DFT results

compound; symmetry; case; experiment; functional; remark; result
Co1 Cu2 O5 Si1; C2/c; temperature: 300, grain: 50; -; Boltzmann equation in PET-OMat, on a structure that the potential relaxed and DFT didn't; without scattering by spins; "mean lattice thermal conductivity at 300 K by the Boltzmann equation in a learned potential 1.27 W/(m K); lattice thermal conductivity in its best direction at 300 K by the Boltzmann equation in a learned potential 1.90 W/(m K); lattice thermal conductivity in its worst direction at 300 K by the Boltzmann equation in a learned potential 0.86 W/(m K); ratio of the best direction's lattice thermal conductivity to the worst's at 300 K by the Boltzmann equation in a learned potential 2.20; mean lattice thermal conductivity with one isotope of each element at 300 K by the Boltzmann equation in a learned potential 1.27 W/(m K); lattice thermal conductivity along a at 300 K by the Boltzmann equation in a learned potential 1.10 W/(m K)"
Li1 N2 P1; I-42d; temperature: 300; -; Boltzmann equation in PET-MAD, on a structure that the potential relaxed and DFT didn't; -; "mean lattice thermal conductivity at 300 K by the Boltzmann equation in a learned potential 39.86 W/(m K); lattice thermal conductivity in its best direction at 300 K by the Boltzmann equation in a learned potential 42.37 W/(m K); lattice thermal conductivity in its worst direction at 300 K by the Boltzmann equation in a learned potential 38.61 W/(m K); ratio of the best direction's lattice thermal conductivity to the worst's at 300 K by the Boltzmann equation in a learned potential 1.10; mean lattice thermal conductivity with one isotope of each element at 300 K by the Boltzmann equation in a learned potential 41.72 W/(m K); mean width of the phonons, as a share of their frequency, at 300 K by the Boltzmann equation in a learned potential 0.54 %"
zinc(II) oxide; P6_3mc; temperature: 300, grain: 50; ZnO (wurtzite, P63mc): thermal conductivity 0.54 W/(cm K) (approximate value); Boltzmann equation in PET-MAD, on a structure that the potential relaxed and DFT didn't; -; "mean lattice thermal conductivity at 300 K by the Boltzmann equation in a learned potential 54.01 W/(m K); lattice thermal conductivity in its best direction at 300 K by the Boltzmann equation in a learned potential 63.03 W/(m K); lattice thermal conductivity in its worst direction at 300 K by the Boltzmann equation in a learned potential 49.50 W/(m K); ratio of the best direction's lattice thermal conductivity to the worst's at 300 K by the Boltzmann equation in a learned potential 1.27; mean lattice thermal conductivity with one isotope of each element at 300 K by the Boltzmann equation in a learned potential 60.51 W/(m K); mean width of the phonons, as a share of their frequency, at 300 K by the Boltzmann equation in a learned potential 0.70 %"
popovite (Cu5O2(AsO4)2); -; temperature: 300; -; Boltzmann equation in PET-OMat, on a structure that the potential relaxed and DFT didn't; without scattering by spins; "mean lattice thermal conductivity at 300 K by the Boltzmann equation in a learned potential 2.71 W/(m K); lattice thermal conductivity in its best direction at 300 K by the Boltzmann equation in a learned potential 4.19 W/(m K); lattice thermal conductivity in its worst direction at 300 K by the Boltzmann equation in a learned potential 1.26 W/(m K); ratio of the best direction's lattice thermal conductivity to the worst's at 300 K by the Boltzmann equation in a learned potential 3.33; mean lattice thermal conductivity with one isotope of each element at 300 K by the Boltzmann equation in a learned potential 2.71 W/(m K); lattice thermal conductivity along a at 300 K by the Boltzmann equation in a learned potential 3.47 W/(m K)"
Ge1 In2 S1; I-42d; temperature: 300; -; Boltzmann equation in PET-OMAD, on a structure that the potential relaxed and DFT didn't; -; "mean lattice thermal conductivity at 300 K by the Boltzmann equation in a learned potential 5.10 W/(m K); lattice thermal conductivity in its best direction at 300 K by the Boltzmann equation in a learned potential 5.35 W/(m K); lattice thermal conductivity in its worst direction at 300 K by the Boltzmann equation in a learned potential 4.60 W/(m K); ratio of the best direction's lattice thermal conductivity to the worst's at 300 K by the Boltzmann equation in a learned potential 1.16; mean lattice thermal conductivity with one isotope of each element at 300 K by the Boltzmann equation in a learned potential 5.14 W/(m K); mean width of the phonons, as a share of their frequency, at 300 K by the Boltzmann equation in a learned potential 1.15 %"
magnesium telluromolybdate; P2_12_12; temperature: 300; -; Boltzmann equation in PET-MAD, on a structure that the potential relaxed and DFT didn't; -; "mean lattice thermal conductivity at 300 K by the Boltzmann equation in a learned potential 2.67 W/(m K); lattice thermal conductivity in its best direction at 300 K by the Boltzmann equation in a learned potential 3.81 W/(m K); lattice thermal conductivity in its worst direction at 300 K by the Boltzmann equation in a learned potential 1.01 W/(m K); ratio of the best direction's lattice thermal conductivity to the worst's at 300 K by the Boltzmann equation in a learned potential 3.79; mean lattice thermal conductivity with one isotope of each element at 300 K by the Boltzmann equation in a learned potential 2.69 W/(m K); mean width of the phonons, as a share of their frequency, at 300 K by the Boltzmann equation in a learned potential 2.80 %"
Sr3B2O6; R-3c; temperature: 300; -; Boltzmann equation in PET-MAD, on a structure that the potential relaxed and DFT didn't; -; "mean lattice thermal conductivity at 300 K by the Boltzmann equation in a learned potential 1.24 W/(m K); lattice thermal conductivity in its best direction at 300 K by the Boltzmann equation in a learned potential 1.30 W/(m K); lattice thermal conductivity in its worst direction at 300 K by the Boltzmann equation in a learned potential 1.11 W/(m K); ratio of the best direction's lattice thermal conductivity to the worst's at 300 K by the Boltzmann equation in a learned potential 1.18; mean lattice thermal conductivity with one isotope of each element at 300 K by the Boltzmann equation in a learned potential 1.29 W/(m K); mean width of the phonons, as a share of their frequency, at 300 K by the Boltzmann equation in a learned potential 5.88 %"
magnesium aluminum oxide; Fd-3m; temperature: 300; thermal conductivity 14.6 W/(m K) (spinel, 298 K); Boltzmann equation in PET-OMat, on a structure that the potential relaxed and DFT didn't; -; "mean lattice thermal conductivity at 300 K by the Boltzmann equation in a learned potential 29.14 W/(m K); lattice thermal conductivity in its best direction at 300 K by the Boltzmann equation in a learned potential 29.14 W/(m K); lattice thermal conductivity in its worst direction at 300 K by the Boltzmann equation in a learned potential 29.14 W/(m K); ratio of the best direction's lattice thermal conductivity to the worst's at 300 K by the Boltzmann equation in a learned potential 1.00; mean lattice thermal conductivity with one isotope of each element at 300 K by the Boltzmann equation in a learned potential 29.50 W/(m K); mean width of the phonons, as a share of their frequency, at 300 K by the Boltzmann equation in a learned potential 0.91 %"
Mo1 O6 Y3; R-3; temperature: 300; -; Boltzmann equation in PET-OMat, on a structure that the potential relaxed and DFT didn't; without scattering by spins; "mean lattice thermal conductivity at 300 K by the Boltzmann equation in a learned potential 12.92 W/(m K); lattice thermal conductivity in its best direction at 300 K by the Boltzmann equation in a learned potential 13.41 W/(m K); lattice thermal conductivity in its worst direction at 300 K by the Boltzmann equation in a learned potential 11.92 W/(m K); ratio of the best direction's lattice thermal conductivity to the worst's at 300 K by the Boltzmann equation in a learned potential 1.13; mean lattice thermal conductivity with one isotope of each element at 300 K by the Boltzmann equation in a learned potential 12.99 W/(m K); lattice thermal conductivity along a at 300 K by the Boltzmann equation in a learned potential 13.41 W/(m K)"
CaFe2O4-type CaCo2O4; -; temperature: 300; -; Boltzmann equation in PET-MAD, on a structure that the potential relaxed and DFT didn't; -; "mean lattice thermal conductivity at 300 K by the Boltzmann equation in a learned potential 27.88 W/(m K); lattice thermal conductivity in its best direction at 300 K by the Boltzmann equation in a learned potential 47.04 W/(m K); lattice thermal conductivity in its worst direction at 300 K by the Boltzmann equation in a learned potential 16.98 W/(m K); ratio of the best direction's lattice thermal conductivity to the worst's at 300 K by the Boltzmann equation in a learned potential 2.77; mean lattice thermal conductivity with one isotope of each element at 300 K by the Boltzmann equation in a learned potential 28.19 W/(m K); mean width of the phonons, as a share of their frequency, at 300 K by the Boltzmann equation in a learned potential 0.60 %"
Ca2 Mn3 O8; C2/m; temperature: 300; -; Boltzmann equation in PET-OMat, on a structure that the potential relaxed and DFT didn't; -; "mean lattice thermal conductivity at 300 K by the Boltzmann equation in a learned potential 13.29 W/(m K); lattice thermal conductivity in its best direction at 300 K by the Boltzmann equation in a learned potential 16.06 W/(m K); lattice thermal conductivity in its worst direction at 300 K by the Boltzmann equation in a learned potential 8.86 W/(m K); ratio of the best direction's lattice thermal conductivity to the worst's at 300 K by the Boltzmann equation in a learned potential 1.81; mean lattice thermal conductivity with one isotope of each element at 300 K by the Boltzmann equation in a learned potential 13.39 W/(m K); mean width of the phonons, as a share of their frequency, at 300 K by the Boltzmann equation in a learned potential 0.92 %"
Al2 S5 Zn2; C2; temperature: 300, grain: 20; -; Boltzmann equation in PET-MAD, on a structure that the potential relaxed and DFT didn't; -; "mean lattice thermal conductivity at 300 K by the Boltzmann equation in a learned potential 8.54 W/(m K); lattice thermal conductivity in its best direction at 300 K by the Boltzmann equation in a learned potential 9.79 W/(m K); lattice thermal conductivity in its worst direction at 300 K by the Boltzmann equation in a learned potential 7.89 W/(m K); ratio of the best direction's lattice thermal conductivity to the worst's at 300 K by the Boltzmann equation in a learned potential 1.24; mean lattice thermal conductivity with one isotope of each element at 300 K by the Boltzmann equation in a learned potential 8.69 W/(m K); mean width of the phonons, as a share of their frequency, at 300 K by the Boltzmann equation in a learned potential 1.24 %"
As1 Be1 P1 Sn1; Cc; temperature: 300; -; Boltzmann equation in PET-MAD, on a structure that the potential relaxed and DFT didn't; -; "mean lattice thermal conductivity at 300 K by the Boltzmann equation in a learned potential 28.67 W/(m K); lattice thermal conductivity in its best direction at 300 K by the Boltzmann equation in a learned potential 30.52 W/(m K); lattice thermal conductivity in its worst direction at 300 K by the Boltzmann equation in a learned potential 26.62 W/(m K); ratio of the best direction's lattice thermal conductivity to the worst's at 300 K by the Boltzmann equation in a learned potential 1.15; mean lattice thermal conductivity with one isotope of each element at 300 K by the Boltzmann equation in a learned potential 30.43 W/(m K); mean width of the phonons, as a share of their frequency, at 300 K by the Boltzmann equation in a learned potential 0.40 %"
zinc gallate; Fd-3m; temperature: 300; thermal conductivity 19.46 W/(m K) (polycrystal, 295 K); Boltzmann equation in PET-MAD, on a structure that the potential relaxed and DFT didn't; -; "mean lattice thermal conductivity at 300 K by the Boltzmann equation in a learned potential 21.10 W/(m K); lattice thermal conductivity in its best direction at 300 K by the Boltzmann equation in a learned potential 21.10 W/(m K); lattice thermal conductivity in its worst direction at 300 K by the Boltzmann equation in a learned potential 21.10 W/(m K); ratio of the best direction's lattice thermal conductivity to the worst's at 300 K by the Boltzmann equation in a learned potential 1.00; mean lattice thermal conductivity with one isotope of each element at 300 K by the Boltzmann equation in a learned potential 21.46 W/(m K); mean width of the phonons, as a share of their frequency, at 300 K by the Boltzmann equation in a learned potential 1.61 %"
Hg1 S1 Se1 Zn1; R3m; temperature: 300; -; Boltzmann equation in PET-MAD, on a structure that the potential relaxed and DFT didn't; -; "mean lattice thermal conductivity at 300 K by the Boltzmann equation in a learned potential 1.75 W/(m K); lattice thermal conductivity in its best direction at 300 K by the Boltzmann equation in a learned potential 2.17 W/(m K); lattice thermal conductivity in its worst direction at 300 K by the Boltzmann equation in a learned potential 0.89 W/(m K); ratio of the best direction's lattice thermal conductivity to the worst's at 300 K by the Boltzmann equation in a learned potential 2.43; mean lattice thermal conductivity with one isotope of each element at 300 K by the Boltzmann equation in a learned potential 1.77 W/(m K); mean width of the phonons, as a share of their frequency, at 300 K by the Boltzmann equation in a learned potential 5.10 %"
Al1 O6 Sc3; R-3; temperature: 300; -; Boltzmann equation in PET-MAD, on a structure that the potential relaxed and DFT didn't; -; "mean lattice thermal conductivity at 300 K by the Boltzmann equation in a learned potential 16.02 W/(m K); lattice thermal conductivity in its best direction at 300 K by the Boltzmann equation in a learned potential 16.65 W/(m K); lattice thermal conductivity in its worst direction at 300 K by the Boltzmann equation in a learned potential 14.77 W/(m K); ratio of the best direction's lattice thermal conductivity to the worst's at 300 K by the Boltzmann equation in a learned potential 1.13; mean lattice thermal conductivity with one isotope of each element at 300 K by the Boltzmann equation in a learned potential 16.03 W/(m K); mean width of the phonons, as a share of their frequency, at 300 K by the Boltzmann equation in a learned potential 1.17 %"
Cu2 Li1 P1 S4; I-42m; temperature: 300; -; Boltzmann equation in PET-MAD, on a structure that the potential relaxed and DFT didn't; -; "mean lattice thermal conductivity at 300 K by the Boltzmann equation in a learned potential 5.11 W/(m K); lattice thermal conductivity in its best direction at 300 K by the Boltzmann equation in a learned potential 5.28 W/(m K); lattice thermal conductivity in its worst direction at 300 K by the Boltzmann equation in a learned potential 5.02 W/(m K); ratio of the best direction's lattice thermal conductivity to the worst's at 300 K by the Boltzmann equation in a learned potential 1.05; mean lattice thermal conductivity with one isotope of each element at 300 K by the Boltzmann equation in a learned potential 5.15 W/(m K); mean width of the phonons, as a share of their frequency, at 300 K by the Boltzmann equation in a learned potential 3.83 %"
zinc hexafluorotitanate; R-3; temperature: 300; -; Boltzmann equation in PET-MAD, on a structure that the potential relaxed and DFT didn't; -; "mean lattice thermal conductivity at 300 K by the Boltzmann equation in a learned potential 3.02 W/(m K); lattice thermal conductivity in its best direction at 300 K by the Boltzmann equation in a learned potential 3.59 W/(m K); lattice thermal conductivity in its worst direction at 300 K by the Boltzmann equation in a learned potential 2.74 W/(m K); ratio of the best direction's lattice thermal conductivity to the worst's at 300 K by the Boltzmann equation in a learned potential 1.31; mean lattice thermal conductivity with one isotope of each element at 300 K by the Boltzmann equation in a learned potential 3.03 W/(m K); mean width of the phonons, as a share of their frequency, at 300 K by the Boltzmann equation in a learned potential 4.79 %"
Ca3WO6; R-3; temperature: 300; -; Boltzmann equation in PET-MAD, on a structure that the potential relaxed and DFT didn't; -; "mean lattice thermal conductivity at 300 K by the Boltzmann equation in a learned potential 6.32 W/(m K); lattice thermal conductivity in its best direction at 300 K by the Boltzmann equation in a learned potential 6.40 W/(m K); lattice thermal conductivity in its worst direction at 300 K by the Boltzmann equation in a learned potential 6.17 W/(m K); ratio of the best direction's lattice thermal conductivity to the worst's at 300 K by the Boltzmann equation in a learned potential 1.04; mean lattice thermal conductivity with one isotope of each element at 300 K by the Boltzmann equation in a learned potential 6.35 W/(m K); mean width of the phonons, as a share of their frequency, at 300 K by the Boltzmann equation in a learned potential 1.81 %"
copper germanium sulfide; Cc; temperature: 300; thermal conductivity 1.2 W/(m K) (polycrystal, 298 K); Boltzmann equation in PET-MAD, on a structure that the potential relaxed and DFT didn't; -; "mean lattice thermal conductivity at 300 K by the Boltzmann equation in a learned potential 5.29 W/(m K); lattice thermal conductivity in its best direction at 300 K by the Boltzmann equation in a learned potential 5.98 W/(m K); lattice thermal conductivity in its worst direction at 300 K by the Boltzmann equation in a learned potential 4.40 W/(m K); ratio of the best direction's lattice thermal conductivity to the worst's at 300 K by the Boltzmann equation in a learned potential 1.36; mean lattice thermal conductivity with one isotope of each element at 300 K by the Boltzmann equation in a learned potential 5.33 W/(m K); mean width of the phonons, as a share of their frequency, at 300 K by the Boltzmann equation in a learned potential 3.64 %"
fingerite (Cu11V6O26); -; temperature: 300; -; Boltzmann equation in PET-OMat, on a structure that the potential relaxed and DFT didn't; without scattering by spins; "mean lattice thermal conductivity at 300 K by the Boltzmann equation in a learned potential 1.49 W/(m K); lattice thermal conductivity in its best direction at 300 K by the Boltzmann equation in a learned potential 1.85 W/(m K); lattice thermal conductivity in its worst direction at 300 K by the Boltzmann equation in a learned potential 1.11 W/(m K); ratio of the best direction's lattice thermal conductivity to the worst's at 300 K by the Boltzmann equation in a learned potential 1.67; mean lattice thermal conductivity with one isotope of each element at 300 K by the Boltzmann equation in a learned potential 1.49 W/(m K); lattice thermal conductivity along a at 300 K by the Boltzmann equation in a learned potential 1.61 W/(m K)"
gallium tantalate; P2/c; temperature: 300; -; Boltzmann equation in PET-MAD, on a structure that the potential relaxed and DFT didn't; -; "mean lattice thermal conductivity at 300 K by the Boltzmann equation in a learned potential 9.92 W/(m K); lattice thermal conductivity in its best direction at 300 K by the Boltzmann equation in a learned potential 12.53 W/(m K); lattice thermal conductivity in its worst direction at 300 K by the Boltzmann equation in a learned potential 7.20 W/(m K); ratio of the best direction's lattice thermal conductivity to the worst's at 300 K by the Boltzmann equation in a learned potential 1.74; mean lattice thermal conductivity with one isotope of each element at 300 K by the Boltzmann equation in a learned potential 9.95 W/(m K); mean width of the phonons, as a share of their frequency, at 300 K by the Boltzmann equation in a learned potential 1.77 %"
scandium disilicate; C2/m; temperature: 300; thermal conductivity 9.3 W/(m K) (polycrystal, 295 K, steady-state thermoreflectance); Boltzmann equation in PET-OMat, on a structure that the potential relaxed and DFT didn't; -; "mean lattice thermal conductivity at 300 K by the Boltzmann equation in a learned potential 8.63 W/(m K); lattice thermal conductivity in its best direction at 300 K by the Boltzmann equation in a learned potential 9.77 W/(m K); lattice thermal conductivity in its worst direction at 300 K by the Boltzmann equation in a learned potential 8.04 W/(m K); ratio of the best direction's lattice thermal conductivity to the worst's at 300 K by the Boltzmann equation in a learned potential 1.21; mean lattice thermal conductivity with one isotope of each element at 300 K by the Boltzmann equation in a learned potential 8.65 W/(m K); mean width of the phonons, as a share of their frequency, at 300 K by the Boltzmann equation in a learned potential 2.02 %"
Ba2InNbO6; Fm-3m; temperature: 300; -; Boltzmann equation in PET-MAD, on a structure that the potential relaxed and DFT didn't; -; "mean lattice thermal conductivity at 300 K by the Boltzmann equation in a learned potential 6.32 W/(m K); lattice thermal conductivity in its best direction at 300 K by the Boltzmann equation in a learned potential 6.32 W/(m K); lattice thermal conductivity in its worst direction at 300 K by the Boltzmann equation in a learned potential 6.32 W/(m K); ratio of the best direction's lattice thermal conductivity to the worst's at 300 K by the Boltzmann equation in a learned potential 1.00; mean lattice thermal conductivity with one isotope of each element at 300 K by the Boltzmann equation in a learned potential 6.33 W/(m K); mean width of the phonons, as a share of their frequency, at 300 K by the Boltzmann equation in a learned potential 2.16 %"
Ag1 Cd1 Ga1 Te3; Cm; temperature: 300; -; Boltzmann equation in PET-MAD, on a structure that the potential relaxed and DFT didn't; -; "mean lattice thermal conductivity at 300 K by the Boltzmann equation in a learned potential 2.37 W/(m K); lattice thermal conductivity in its best direction at 300 K by the Boltzmann equation in a learned potential 2.62 W/(m K); lattice thermal conductivity in its worst direction at 300 K by the Boltzmann equation in a learned potential 2.18 W/(m K); ratio of the best direction's lattice thermal conductivity to the worst's at 300 K by the Boltzmann equation in a learned potential 1.20; mean lattice thermal conductivity with one isotope of each element at 300 K by the Boltzmann equation in a learned potential 2.39 W/(m K); mean width of the phonons, as a share of their frequency, at 300 K by the Boltzmann equation in a learned potential 2.92 %"
copper titanate; P-1; temperature: 300; -; Boltzmann equation in PET-OMat, on a structure that the potential relaxed and DFT didn't; without scattering by spins; "mean lattice thermal conductivity at 300 K by the Boltzmann equation in a learned potential 8.03 W/(m K); mean lattice thermal conductivity with one isotope of each element at 300 K by the Boltzmann equation in a learned potential 8.07 W/(m K)"
ZnGa2Te4; I-4; temperature: 300; -; Boltzmann equation in PET-MAD, on a structure that the potential relaxed and DFT didn't; -; "mean lattice thermal conductivity at 300 K by the Boltzmann equation in a learned potential 6.12 W/(m K); lattice thermal conductivity in its best direction at 300 K by the Boltzmann equation in a learned potential 6.78 W/(m K); lattice thermal conductivity in its worst direction at 300 K by the Boltzmann equation in a learned potential 5.79 W/(m K); ratio of the best direction's lattice thermal conductivity to the worst's at 300 K by the Boltzmann equation in a learned potential 1.17; mean lattice thermal conductivity with one isotope of each element at 300 K by the Boltzmann equation in a learned potential 6.29 W/(m K); mean width of the phonons, as a share of their frequency, at 300 K by the Boltzmann equation in a learned potential 0.79 %"
wurtzite magnesium telluride; -; temperature: 300; -; Boltzmann equation in PET-MAD, on a structure that the potential relaxed and DFT didn't; -; "mean lattice thermal conductivity at 300 K by the Boltzmann equation in a learned potential 14.12 W/(m K); lattice thermal conductivity in its best direction at 300 K by the Boltzmann equation in a learned potential 16.61 W/(m K); lattice thermal conductivity in its worst direction at 300 K by the Boltzmann equation in a learned potential 12.88 W/(m K); ratio of the best direction's lattice thermal conductivity to the worst's at 300 K by the Boltzmann equation in a learned potential 1.29; mean lattice thermal conductivity with one isotope of each element at 300 K by the Boltzmann equation in a learned potential 14.70 W/(m K); mean width of the phonons, as a share of their frequency, at 300 K by the Boltzmann equation in a learned potential 1.12 %"
Mg1 Sb2 Te4; R-3m; temperature: 300, grain: 20; -; Boltzmann equation in PET-MAD, on a structure that the potential relaxed and DFT didn't; -; "mean lattice thermal conductivity at 300 K by the Boltzmann equation in a learned potential 1.29 W/(m K); lattice thermal conductivity in its best direction at 300 K by the Boltzmann equation in a learned potential 1.68 W/(m K); lattice thermal conductivity in its worst direction at 300 K by the Boltzmann equation in a learned potential 0.52 W/(m K); ratio of the best direction's lattice thermal conductivity to the worst's at 300 K by the Boltzmann equation in a learned potential 3.20; mean lattice thermal conductivity with one isotope of each element at 300 K by the Boltzmann equation in a learned potential 1.30 W/(m K); mean width of the phonons, as a share of their frequency, at 300 K by the Boltzmann equation in a learned potential 5.18 %"
corundum-type rhodium sesquioxide; -; temperature: 300; -; Boltzmann equation in PET-MAD, on a structure that the potential relaxed and DFT didn't; -; "mean lattice thermal conductivity at 300 K by the Boltzmann equation in a learned potential 62.27 W/(m K); lattice thermal conductivity in its best direction at 300 K by the Boltzmann equation in a learned potential 63.53 W/(m K); lattice thermal conductivity in its worst direction at 300 K by the Boltzmann equation in a learned potential 59.76 W/(m K); ratio of the best direction's lattice thermal conductivity to the worst's at 300 K by the Boltzmann equation in a learned potential 1.06; mean lattice thermal conductivity with one isotope of each element at 300 K by the Boltzmann equation in a learned potential 62.31 W/(m K); mean width of the phonons, as a share of their frequency, at 300 K by the Boltzmann equation in a learned potential 0.46 %"
Al4 Ni1 Y1; Cmcm; temperature: 300; -; Boltzmann equation in PET-MAD, on a structure that the potential relaxed and DFT didn't; "without scattering by electrons; metallic, and in good metals electrons carry most of the heat; the lattice part leaves out scattering by electrons, so may be too high"; "mean lattice thermal conductivity at 300 K by the Boltzmann equation in a learned potential 7.01 W/(m K); lattice thermal conductivity in its best direction at 300 K by the Boltzmann equation in a learned potential 8.50 W/(m K); lattice thermal conductivity in its worst direction at 300 K by the Boltzmann equation in a learned potential 5.73 W/(m K); ratio of the best direction's lattice thermal conductivity to the worst's at 300 K by the Boltzmann equation in a learned potential 1.48; mean lattice thermal conductivity with one isotope of each element at 300 K by the Boltzmann equation in a learned potential 7.06 W/(m K); lattice thermal conductivity along a at 300 K by the Boltzmann equation in a learned potential 8.50 W/(m K)"
Cu2AlS3; Cc; temperature: 300; -; Boltzmann equation in PET-MAD, on a structure that the potential relaxed and DFT didn't; -; "mean lattice thermal conductivity at 300 K by the Boltzmann equation in a learned potential 10.06 W/(m K); lattice thermal conductivity in its best direction at 300 K by the Boltzmann equation in a learned potential 11.19 W/(m K); lattice thermal conductivity in its worst direction at 300 K by the Boltzmann equation in a learned potential 8.41 W/(m K); ratio of the best direction's lattice thermal conductivity to the worst's at 300 K by the Boltzmann equation in a learned potential 1.33; mean lattice thermal conductivity with one isotope of each element at 300 K by the Boltzmann equation in a learned potential 10.14 W/(m K); mean width of the phonons, as a share of their frequency, at 300 K by the Boltzmann equation in a learned potential 2.32 %"